Q: What does r²SCAN give for CaMgSb (I4/mmm)?
A: The cell length a is 4.458 Å, the c is 16.12 Å, the ρ_calc is 3.858 g/cm³ and the mean nearest-neighbour distance is 3.123 Å.

Experiment gives LuCu4In (F-43m) a = 7.149 Å (polycrystal, X-ray diffraction).
Task: estimate the r²SCAN result for LuCu4In (F-43m).
Answer: cell length a 7.105 Å, ρ_calc 10.07 g/cm³ and mean nearest-neighbour distance 2.655 Å

Task: estimate the r²SCAN result for Ga3AlN2P2 (Cm).
Answer: cell length a 12.85 Å, unit-cell edge length b 3.503 Å, c 6.078 Å, ρ_calc 4.447 g/cm³, mean nearest-neighbour distance 2.060 Å and angle between the a and c axes of the conventional cell 117.1 °

Task: estimate the r²SCAN result for Ni4Au (R-3m) (at 8 GPa).
Answer: cell length a 2.590 Å, c 30.49 Å, ρ_calc 12.14 g/cm³, mean nearest-neighbour distance 2.442 Å, shortest Ni–X distance (X in the first shell) 2.405 Å and longest Ni–X distance (X = first-shell neighbor) 2.698 Å

Task: estimate the r²SCAN result for BeHgCdTe3 (Imm2).
Answer: cell length a 4.368 Å, unit-cell edge length b 4.384 Å, c 19.26 Å, ρ_calc 6.347 g/cm³ and mean nearest-neighbour distance 2.669 Å

Q: What does PBEsol give for Y5B (R-3m)?
A: The cell length a is 3.547 Å, the c is 45.12 Å, the ρ_calc is 4.614 g/cm³ and the mean nearest-neighbour distance is 3.039 Å.

Task: estimate the r²SCAN result for K2TlPO4 (Imm2).
Answer: cell length a 5.665 Å, unit-cell edge length b 8.071 Å, c 6.025 Å, ρ_calc 4.551 g/cm³ and mean nearest-neighbour distance 1.926 Å

Task: estimate the HSE06 result for Sc2S2Te (Immm).
Answer: cell length a 3.907 Å, unit-cell edge length b 5.091 Å, c 12.63 Å, ρ_calc 3.722 g/cm³ and mean nearest-neighbour distance 2.636 Å

Q: What does r²SCAN give for ScIn2GaN4 (C2/m) (+1.5% (010) biaxial strain)?
A: The cell length a is 10.73 Å, the unit-cell edge length b is 3.171 Å, the c is 5.627 Å, the ρ_calc is 7.043 g/cm³, the mean nearest-neighbour distance is 2.220 Å and the shortest Ga–X distance (X in the first shell) is 2.170 Å.

Experimentally, AgAlO2 (P63/mmc) has a = 2.896, c = 12.219 Å (2H, single crystal, X-ray diffraction).
Q: What does r²SCAN give for 2H delafossite silver aluminate?
A: The cell length a is 2.879 Å, the c is 12.25 Å, the ρ_calc is 6.298 g/cm³, the mean nearest-neighbour distance is 1.965 Å and the average distance between Ag and its 2 nearest neighbours is 2.110 Å.

Task: estimate the r²SCAN result for Co4NiPtGa6 (I4/mmm) (at 5 GPa).
Answer: cell length a 3.858 Å, c 19.16 Å, ρ_calc 10.57 g/cm³, mean nearest-neighbour distance 2.472 Å, shortest Ga–X distance (X in the first shell) 2.443 Å and longest Ga–X distance (X = first-shell neighbor) 3.022 Å

Task: estimate the r²SCAN result for TlAsF4 (C2) (remark: doubtful: two programs disagree under PBEsol).
Answer: cell length a 7.920 Å and unit-cell edge length b 4.745 Å

Q: What does r²SCAN give for AgCuPS4 (I-4) (-1.5% (001) biaxial strain)?
A: The cell length a is 5.840 Å, the c is 8.808 Å, the ρ_calc is 3.655 g/cm³, the mean nearest-neighbour distance is 2.146 Å, the shortest Ag–X distance (X in the first shell) is 2.511 Å and the longest Ag–X distance (X = first-shell neighbor) is 2.511 Å.

Task: estimate the r²SCAN result for Mg2HgZnS4 (P3m1).
Answer: cell length a 3.995 Å, c 13.12 Å, ρ_calc 4.055 g/cm³ and mean nearest-neighbour distance 2.424 Å

Task: estimate the r²SCAN result for Si7C (Pmm2) (+1.2% uniaxial strain parallel to [010]).
Answer: cell length a 3.629 Å, unit-cell edge length b 7.440 Å, c 5.146 Å, ρ_calc 2.493 g/cm³, mean nearest-neighbour distance 2.143 Å and shortest Si–X distance (X in the first shell) 1.942 Å

Task: estimate the r²SCAN+D3(BJ) result for W3MoS3Se5 (P3m1) (+1% (0001) biaxial strain).
Answer: cell length a 3.279 Å, c 25.54 Å, ρ_calc 7.948 g/cm³, mean nearest-neighbour distance 2.474 Å, shortest Se–X distance (X in the first shell) 2.520 Å and longest Se–X distance (X = first-shell neighbor) 2.532 Å

Task: estimate the r²SCAN result for CuGa5Te8 (P-42m).
Answer: cell length a 5.942 Å, c 12.06 Å, ρ_calc 5.590 g/cm³ and mean nearest-neighbour distance 2.613 Å

Task: estimate the r²SCAN result for ScZrIn (Cmcm).
Answer: cell length a 5.037 Å, unit-cell edge length b 8.728 Å, c 6.152 Å, ρ_calc 6.165 g/cm³, mean nearest-neighbour distance 2.964 Å and average distance between Zr and its 14 nearest neighbours 3.260 Å

Task: estimate the HSE06 result for CdAl4P4Se (R3m).
Answer: cell length a 3.923 Å, c 49.12 Å, ρ_calc 3.220 g/cm³ and mean nearest-neighbour distance 2.396 Å

Task: estimate the HSE06 result for Be2SnSiAs4 (I-4).
Answer: cell length a 5.464 Å, c 10.96 Å, ρ_calc 4.715 g/cm³, mean nearest-neighbour distance 2.313 Å, shortest Si–X distance (X in the first shell) 2.380 Å and longest Si–X distance (X = first-shell neighbor) 2.380 Å

In experiments on MoNi4 (I4/m), a = 5.73, c = 3.57 Å (D1a).
Task: estimate the PBEsol result for beta-MoNi4.
Answer: cell length a 5.654 Å, c 3.509 Å, ρ_calc 9.792 g/cm³, mean nearest-neighbour distance 2.500 Å and average distance between Mo and its 12 nearest neighbours 2.515 Å

Q: What does r²SCAN give for MgIrGa (I4mm) (-1% biaxial strain in the (001) plane)?
A: The cell length a is 3.132 Å, the c is 9.192 Å, the ρ_calc is 10.54 g/cm³, the mean nearest-neighbour distance is 2.620 Å, the shortest Ga–X distance (X in the first shell) is 2.566 Å and the out-of-plane strain normal to (001) is 1.316 %.

Q: What does r²SCAN give for GaAlN2 (R3m) (+1% uniaxial strain parallel to [11-20])?
A: The cell length a is 3.137 Å, the c is 15.35 Å, the ρ_calc is 4.718 g/cm³, the mean nearest-neighbour distance is 1.903 Å, the shortest N–X distance (X in the first shell) is 1.883 Å and the longest N–X distance (X = first-shell neighbor) is 1.962 Å.

Q: What does r²SCAN give for Zn5S3Te2 (R3m)?
A: The cell length a is 4.023 Å, the c is 49.25 Å, the ρ_calc is 4.894 g/cm³ and the mean nearest-neighbour distance is 2.409 Å.